r2SCAN gives Mn3GeN2 (P63/mmc) a density of states N(E) averaged over approximately EF ± 0.4 eV of 0.438 states/eV per atom, a DOS spin polarization near EF of 11.10 % and a largest on-site spin moment of 3.778 μB.
PET-MAD-S 1.6 (machine-learned potential) gives monoclinic HgNaS (C2/m) (remark: without LO-TO splitting) a highest phonon wavenumber at q = 0 (without LO–TO splitting) of 342 cm-1.
PBEsol gives trigonal BrCsO6Pd (P312) a calculated electronic band gap of 1.38 eV.
rMS-RPBEl gives monoclinic AgCa4Pt (C2/c) (remark: doubtful: it includes the strain energy of another functional's geometry) a formation energy from the elements of -0.42 eV atom⁻¹.
LDA (VWN) gives Co9ZnGa2 (P4/mmm) a net spin moment of 1.03 μ_B/atom.
PBEsol predicts that D019 Fe3Ga (P63/mmc) ((0001) biaxial strain, ε = -2%) has a net spin moment of 1.54 μ_B/atom.
PET-OMAD-S (machine-learned potential) predicts that orthorhombic AlAsGa6Sb6 (Imm2) has a Voigt–Reuss–Hill shear modulus of 27.93 GPa, a Young's modulus (Voigt–Reuss–Hill average) of 70.66 GPa, a ν (Hill average) of 0.265, an estimated Vickers hardness (empirical correlation) of 4.217 GPa, a speed of sound (longitudinal, polycrystalline) of 4.036 km/s and a polycrystalline shear wave velocity of 2.282 km/s.
r²SCAN+rVV10 gives rhombohedral Ba2CuFO2 (R-3m) a volume per atom of 21.0 Å³ per atom.
LDA gives orthorhombic HfNZr2 (Cmc21) ((010) biaxial strain, ε = -1.5%) a calculated electronic band gap of 0.00 eV.
r2SCAN gives monoclinic Al3Co4Ir4Rh (P2/m) a net spin moment of 0.84 μ_B/atom.
r2SCAN predicts that chalcopyrite-type zinc germanium phosphide ((110) biaxial strain, ε = -1%) has a volume per atom of 19.6 Å³ per atom. In the lab, unstrained ZnGeP2 (I-42d) shows a volume of 20.05 Å³/atom (diffraction).
SOGGA gives cubic NiRhTe (F-43m) a density of states N(E) averaged over approximately EF ± 0.2 eV of 1.025 states/eV per atom, an average Fermi velocity of 3.998 10⁵ m/s, a c11 of 154.7 GPa, a c12 of 159.7 GPa and a c44 of -7.46 GPa.